DFT results

Ga7Sb5As2 (R3m, rhombohedral), P = 2 GPa by DFT-r2SCAN (remark: without LO-TO splitting) → maximum zone-center phonon frequency (no LO-TO splitting) 265 1/cm
Ba4N2HI (R-3m, rhombohedral) by DFT-PBEsol (remark: without LO-TO splitting) → maximum zone-center phonon frequency (no LO-TO splitting) 705 1/cm
CuHg2InTe4 (Cm) by MACE-MPA-0 (machine-learned potential) (remark: without LO-TO splitting) → maximum zone-center phonon frequency (no LO-TO splitting) 153 1/cm
SiH3I (Pmn2_1, orthorhombic), P = 1.5 GPa by rVV10 (remark: without LO-TO splitting) → maximum zone-center phonon frequency (no LO-TO splitting) 2209 1/cm
RuV2TiN4 (P-3m1, trigonal) by DFT-PBEsol (remark: without LO-TO splitting) → maximum zone-center phonon frequency (no LO-TO splitting) 644 1/cm
ZrLiSe2 (P-3m1, trigonal), ε = +1.5% along [0001], all other strain components zero by DFT-PBEsol (remark: without LO-TO splitting) → maximum zone-center phonon frequency (no LO-TO splitting) 312 1/cm
InAl3PSb3 (R3m), -3% uniaxial strain along [11-20] by PET-OMAD-S+D3(BJ) (machine-learned potential) (remark: without LO-TO splitting) → maximum zone-center phonon frequency (no LO-TO splitting) 427 1/cm
ε-In2S3, -3% equibiaxial strain in (11-20), other strain components zero by DFT-PBEsol (remark: without LO-TO splitting) → maximum zone-center phonon frequency (no LO-TO splitting) 373 1/cm [measured: unstrained In2S3 (tetragonal defect spinel, I41/amd): highest zone-centre phonon = 367 cm⁻¹ (Raman scattering)]
Pt3Fe3Sb2As (P-6, hexagonal) by PET-OMat-S (machine-learned potential) (remark: without LO-TO splitting) → maximum zone-center phonon frequency (no LO-TO splitting) 240 1/cm
CdZn4S2Te3 (R3m) by DFT-HSE06 (remark: without LO-TO splitting) → maximum zone-center phonon frequency (no LO-TO splitting) 321 1/cm
Zn3Be2STe4 (R3m, rhombohedral) by DFT-r2SCAN (remark: without LO-TO splitting) → maximum zone-center phonon frequency (no LO-TO splitting) 574 1/cm
CuWNbTa (P4mm, tetragonal) by DFT-PBEsol (remark: without LO-TO splitting) → maximum zone-center phonon frequency (no LO-TO splitting) 234 1/cm
S (P3_221, trigonal) by HSE06+D3 (remark: without LO-TO splitting) → maximum zone-center phonon frequency (no LO-TO splitting) 524 1/cm [measured: S (orthorhombic (rhombic), Fddd): highest zone-centre phonon = 477 cm⁻¹ (100 K, Raman-active Ag internal mode, Raman scattering)]
ThCu2Sb2 (P-3m1, trigonal), cell parameters taken from Na2ThSb2 by DFT-PBEsol (remark: without LO-TO splitting) → maximum zone-center phonon frequency (no LO-TO splitting) 152 1/cm
Sc2GeMoO8 (I-4, tetragonal) by DFT-PBEsol (remark: without LO-TO splitting) → maximum zone-center phonon frequency (no LO-TO splitting) 831 1/cm
Hg5Cd2Te7 (R3m, rhombohedral) by PET-OMat-S (machine-learned potential) (remark: without LO-TO splitting) → maximum zone-center phonon frequency (no LO-TO splitting) 139 1/cm